Computed values

crystal  space group  system  method  remark  result  measured
CsCl-type AlCo  -  sheared by +3% between the [001] and [110] axes  MS-B86bl  -  calculated electronic band gap 0.00 eV  unstrained AlCo (Pm-3m): band gap = 0 eV (metallic, no gap)
WRh  P4/mmm  -  DFT-PBEsol  -  DOS near EF (about ±0.2 eV) 0.469 states/eV per atom; mean carrier speed at the Fermi energy 7.648 10⁵ m/s; VRH shear modulus G 171.4 GPa; polycrystalline Young's modulus (Hill) 436.9 GPa; C11 653.0 GPa; C12 104.4 GPa  -
ZrCr₅Ga₂ intermetallic  P4̄m2  -  SCAN  -  DOS near EF (about ±0.2 eV) 0.795 states/eV per atom  -
MgFe₂O₃ (magnesium iron oxide)  Immm  -  DFT (LDA)  -  calculated electronic band gap 0.00 eV  -
NbMnTe₄ (niobium manganese telluride)  P2/m  -  hybrid DFT (HSE06)  -  DOS near EF (about ±0.2 eV) 0.288 states/eV per atom; degree of spin polarisation around EF 58.57 %; max. atomic spin moment ms 4.179 μ_B  -
SnGe₃ (tin germanide)  R3m  -  revTPSS  -  average volume per atom 24.5 Å^3/atom  -
MgCdZn2O4  P-42m  -  DFT (r2SCAN)  -  softest optical mode frequency at q = 0 (negative if unstable) 105.2 cm-1; lattice thermal conductivity (κxx + κyy + κzz)/3 at 300 K 15.93 W/m-K; lattice thermal conductivity κ⊥ (normal to c) at 300 K 16.46 W/m-K; c-axis lattice thermal conductivity at 300 K 14.88 W/m-K; Tr(κL)/3 at 300 K with zero isotopic mass variance 16.88 W/m-K  -
WNb₂CN₂  Pm  -  DFT (r2SCAN)  -  average volume per atom 10.8 Å^3/atom  -
3R-MoSe₂  -  uniaxially strained by -2% along [112̄0]  HSE06+D3  -  calculated electronic band gap 1.49 eV  MoSe2 (3-layer polytype, R3m): optical gap = 1.4 eV (nanostructure, 2 layers, 4 K, photoluminescence)
La₂Pt₂Al intermetallic  Immm  -  hybrid DFT (HSE06)  -  average volume per atom 23.0 Å^3/atom  -
KNaZn₂As₂ (potassium sodium zinc arsenide)  P3̄m1  same cell size and shape as KNaZn₂P₂  hybrid DFT (HSE06)  -  calculated minimum direct energy gap 1.508 eV  -
Ge₂PtSe₃S₃  Cm  -  rVV10  -  average volume per atom 21.8 Å^3/atom  -
Mg₂Ca₂Sr₂AsP₃  Cm  -  DFT (r2SCAN)  -  average volume per atom 25.3 Å^3/atom  -
LaAg₂Al₂ intermetallic  I4/mmm  uniaxially strained by +1% along [110]  DFT-PBEsol  -  average volume per atom 21.0 Å^3/atom  -
Hg₄S₂SeTe  Amm2  same cell size and shape as Cd₄S₂SeTe  DFT-PBEsol  without LO-TO splitting  ω_max(Γ) 259 cm-1  -
α-Sn  Fd-3m  -2.4% biaxial strain in the (001) plane  DFT (LDA)  -  average volume per atom 33.2 Å^3/atom  unstrained Sn (Fd-3m): volume = 34.19 Å³/atom (diffraction)